{"formula": "monoclinic C14H12BClN2O2", "sg": "C2/m, #12", "xc": "r2SCAN+rVV10", "volume [Å³ per atom]": 10.0}
{"formula": "tetragonal Ba5InZn2", "sg": "I4/mcm, #140", "xc": "r2SCAN meta-GGA", "volume [Å³ per atom]": 42.7}
{"formula": "cubic AgF6Se", "sg": "Fm-3m, #225", "xc": "r2SCAN meta-GGA", "volume [Å³ per atom]": 17.8}
{"formula": "bromopyromorphite (BrO12P3Pb5)", "xc": "r2SCAN meta-GGA", "volume [Å³ per atom]": 15.5}
{"formula": "rhombohedral AlCuGaLa", "sg": "R3m, #160", "xc": "r2SCAN meta-GGA", "volume [Å³ per atom]": 21.1}
{"formula": "KAg5Cl8", "sg": "P-1", "xc": "r2SCAN+rVV10", "volume [Å³ per atom]": 23.4}
{"formula": "rhombohedral Th2Zn17", "sg": "R-3m, #166", "xc": "r2SCAN meta-GGA", "volume [Å³ per atom]": 15.9, "measured": "volume 16.35 Å³/atom (diffraction)"}
{"formula": "orthorhombic Ca6Pd5Zn", "sg": "Immm, #71", "xc": "r2SCAN meta-GGA", "volume [Å³ per atom]": 22.0}
{"formula": "VMoSe4", "sg": "P-6m2", "xc": "r2SCAN+rVV10", "volume [Å³ per atom]": 20.6}
{"formula": "orthorhombic Ga5La3", "sg": "Cmcm, #63", "xc": "r2SCAN meta-GGA", "volume [Å³ per atom]": 24.9}
{"formula": "monoclinic MnPd4Ti", "sg": "C2/m, #12", "xc": "r2SCAN meta-GGA", "volume [Å³ per atom]": 14.9}
{"formula": "monoclinic ordered SrTe0.5Se0.25S0.25", "sg": "P2/m, #10", "xc": "r2SCAN+rVV10", "volume [Å³ per atom]": 32.7}
{"formula": "monoclinic CsS2SeSiTl", "sg": "C2/m, #12", "xc": "r2SCAN+rVV10", "volume [Å³ per atom]": 30.5}
{"formula": "Bi2MnPd3O8", "sg": "P-1", "xc": "r2SCAN+U", "volume [Å³ per atom]": 12.6}
{"formula": "YBe3P3", "sg": "R-3", "xc": "r2SCAN meta-GGA", "volume [Å³ per atom]": 16.3}
{"formula": "monoclinic Ca3Ga2Rh4", "sg": "C2/m, #12", "xc": "r2SCAN meta-GGA", "volume [Å³ per atom]": 20.2}